Calculated properties

GeSb2Te4 (R3m) | vdW-DF-C09 | computed band gap Eg 0.23 eV
rhombohedral CrBr3 | rev-vdW-DF2 | computed band gap Eg 1.32 eV; vs experiment: optical gap 1.48 eV (1.6 K, photoluminescence)